Ga2Te5 (space group Cmc21), sheet, 1 layer; HSE06+D3; E_vac − E_CBM 3.7 eV
NaCl-type tin(II) selenide (001) surface, 14.9 Å film; MS1; E_vac − E_CBM 3.8 eV; vs measured: SnSe (orthorhombic (GeS-type, Pnma)): electron affinity 4.03 eV ((100) face, photoemission plus optical absorption)
BaTlSb (10-10) surface (space group P6_3mc), 16.7 Å film; r2SCAN meta-GGA; E_vac − E_CBM 2.7 eV
Cu2CdSiS4 (100) surface (space group I-42m), 13.5 Å film; r2SCAN meta-GGA; E_vac − E_CBM 5.1 eV
NbSe2Cl2 (space group P-1), atomically thin sheet, 2 layers; HSE06+D3; E_vac − E_CBM 3.8 eV
Mg2AgInSe4 (010) surface (space group Cm), 10.6 Å film; r2SCAN meta-GGA; E_vac − E_CBM 4.2 eV
GaAl2As3 (110) surface (space group Cmc2_1), 12.0 Å film; r2SCAN meta-GGA; E_vac − E_CBM 3.7 eV
scandium orthoniobate (ScNbO4) (space group C2/m), (110) slab, 11.1 Å film; HSE06 hybrid DFT; E_vac − E_CBM 2.9 eV